DFT results

## Zr2NbN3 (P-3m1), under biaxial strain of -2% in the (0001) plane
PBEsol results
out-of-plane strain ε⊥ for the (0001) orientation: 1.992 %

## ordered Cd0.5Hg0.25Zn0.25Se (Cm)
PET-OMat-S (machine-learned potential) results
arithmetic mean of the Voigt and Reuss shear moduli: 17.28 GPa
aggregate Young's modulus Y (VRH): 46.03 GPa
νH: 0.332
speed of sound (longitudinal, polycrystalline): 3.416 km s⁻¹
isotropic aggregate VS: 1.713 km s⁻¹
Debye temperature from elastic constants: 187.4 K

## TiGeSi2O8 (Immm), biaxially strained by +2% in the (100) plane, cell otherwise fixed
MACE-MPA-0 (machine-learned potential) results
strain energy Es: 10.78 meV/atom
average in-plane stress (σxx + σyy)/2 (tensile > 0): 8.927 GPa

## BaSrHfTiO6 (Pmmm)
optB88-vdW results
remark: doubtful: it includes the strain energy of another functional's geometry
energy per atom referenced to the P42/mmc atomic arrangement: -2.306 meV/atom

## ordered Cd0.25Zn0.75Te (P3m1), under biaxial strain of -2.4% in the (0001) plane
bond-order (force field) results
strain energy Es: 9.120 meV/atom
average in-plane stress (σxx + σyy)/2 (tensile > 0): -2.221 GPa

## MnAu2 (I4/mmm)
LDA results
V/N: 16 Å^3/atom

## NbWMo (P3m1), under biaxial strain of -3% in the (0001) plane
PBEsol results
average Fermi velocity: 7.599 10⁵ m/s
strain energy Es: 34.93 meV/atom
average in-plane stress (σxx + σyy)/2 (tensile > 0): -11.47 GPa

## Pb2ZrSnO6 (P4/mmm)
rSCAN results
computed band-gap energy: 2.9 eV

## half-Heusler TaFeSb, -1.5% strain applied along the [110] axis
LDA+SOC results
remark: doubtful
CBM effective mass: 0.34 mₑ

## TiNbO4 (Cmmm)
r²SCAN results
E_f: -3.0 eV per atom

## GaAlN2 (P3m1), -1.5% biaxial strain in the (0001) plane
B3LYP results
computed Eg (direct): 4.581 eV

## ordered Mg0.375Cd0.125Zn0.5O (Pm), under biaxial strain of +2.4% in the (001) plane
vdW-DF2 results
computed Eg (direct): 1.564 eV

## epsilon-trinickel nitride
r2SCAN+rVV10 results
computed band-gap energy: 0.0 eV

## zirconium(IV) telluride, two-dimensional (2D) nanosheet, uniaxially strained by +1% along a shortest lattice vector, transverse dimensions unchanged
PBE results
work function Φ: 4.8 eV

## ordered Sn0.5Ge0.5 (I-4m2)
revPBE results
electronic DOS in a window of about ±0.2 eV centered on the Fermi energy: 0.454 states/eV per atom
average Fermi velocity: 12.08 10⁵ m/s

## EuCrBC (Pmmn)
PBE+U results
maximum local spin moment: 6.700 μB

## Ba2CoB2O6 (C2/m)
PBE+U results
maximum local spin moment: 2.740 μB

## SnSi7C8 (P3m1)
PBE results
CBM effective mass: 0.38 mₑ

## 8H-zinc monosulfide, under biaxial strain of +0.5% in the (10-10) plane
PBEsol results
V/N: 19 Å^3/atom
experiment: unstrained ZnS (8-layer polytype, P63mc): volume = 19.71 Å³/atom (diffraction)

## TiNb7N8 (P2/m)
LDA results
electronic DOS in a window of about ±0.4 eV centered on the Fermi energy: 0.409 states/eV per atom

## LiNbO3 (R-3), R3 order with 57% unlike pairs
PBEsol results
crystal density: 3.388 g/cm^3
average nearest-neighbor distance ⟨dNN⟩: 1.855 angstrom
a-axis length: 5.345 angstrom
c: 35.15 angstrom
experiment: LiNbO3 (trigonal, R3c): density = 4.65 g/cm³

## LaMn2Ag3 (P6/mmm)
PBE results
V/N: 21 Å^3/atom

## ordered In0.5Ga0.5P0.5As0.5 (R3m), biaxially strained by +2% in the (0001) plane, cell otherwise fixed
PBE results
remark: doubtful: the gap is so narrow that the bands may be crossed or inverted
computed band-gap energy: 0.1 eV

## HfMoO5 (I4mm)
optB88-vdW results
E_f: -2.7 eV per atom

## TiHfRu2N2 (P4mm)
LDA results
computed band-gap energy: 0.0 eV

## MgSbF5 (P21/c), under biaxial strain of +1.6% in the (010) plane
PBE results
computed band-gap energy: 4.3 eV

## barium calcium tungsten oxide (I4/m), under biaxial strain of +2.4% in the (110) plane
PBEsol results
softest optical mode frequency at q = 0 (negative if unstable): 37.21 cm^-1
average electronic part of the relative permittivity: 4.546
static refractive index n(0) averaged over directions: 2.132

## vanadium(II) selenide (Cmcm)
PBEsol results
computed band-gap energy: 0.2 eV

## Na2PtO2 (Immm), under biaxial strain of +2.4% in the (001) plane
PBE results
a-axis length: 3.251 angstrom
lattice parameter b: 4.754 angstrom
c: 9.435 angstrom
crystal density: 6.220 g/cm^3
average nearest-neighbor distance ⟨dNN⟩: 2.206 angstrom
shortest O nearest-neighbour distance: 2.082 angstrom
experiment: Na2PtO2 (Immm): a = 3.119, b = 4.585, c = 9.588 Å (diffraction, on the paper's own axes)

## Ta2NbPO2 (Pm)
PBEsol results
E_f: -1.3 eV per atom

## magnesium tin nitride (P3m1)
PBE+D3 results
remark: doubtful: it includes the strain energy of another functional's geometry
E_f: -0.3 eV per atom

## yttrium(III) phosphide (Fm-3m)
CHGNet 0.3.0 (machine-learned potential) results
compression modulus: 89 GPa